Computed values

Task: estimate the DFT-r2SCAN result for NaScMnCl6 [P312, #149].
Answer: magnetic moment 0.56 μB per atom

Q: What does DFT-r2SCAN give for Pt7Ni2 [P-31m] (at 5 GPa)?
A: The magnetic moment is 0.44 μB per atom.

Task: estimate the DFT (LDA) result for ordered MnS0.25Se0.25Te0.5 [R3m, #160] (on the lattice of Zn4SSeTe2).
Answer: magnetic moment 2.19 μB per atom

Task: estimate the vdW-DF-cx result for Hf2VS2Se4 [P3m1, #156].
Answer: magnetic moment 0.12 μB per atom

Q: What does DFT-PBEsol give for FeAsO4 [I41md, #109]?
A: The magnetic moment is 0.17 μB per atom.

Measurements on unstrained VPt3 (Pm-3m) find a saturation moment per atom of 0.025 μB (4.2 K, high-field magnetization to 150 kOe).
Task: estimate the r2SCAN+SOC result for VPt3 [Pm-3m] (+3% uniaxial strain along [001]).
Answer: magnetic moment 0.35 μB per atom

Task: estimate the DFT-r2SCAN result for Sc2TiZn3 [Cmmm, #65].
Answer: magnetic moment 0.19 μB per atom

Q: What does DFT-r2SCAN give for TiFe5 [Cmmm, #65] (remark: doubtful)?
A: The magnetic moment is 1.75 μB per atom.

Task: estimate the AM05 result for FeC2 [Pnnm] (on the lattice of FeN2).
Answer: magnetic moment 0.12 μB per atom

Q: What does DFT-r2SCAN give for RuAgBi2O6 [R3, #146]?
A: The magnetic moment is 0.30 μB per atom.

Task: estimate the DFT-r2SCAN result for ScTa2Fe3 [P4/mmm, #123].
Answer: magnetic moment 0.21 μB per atom

Q: What does DFT (LDA) give for Rb2CrF5 [P4/mmm, #123] (+3% biaxial strain in the (001) plane)?
A: The magnetic moment is 0.00 μB per atom.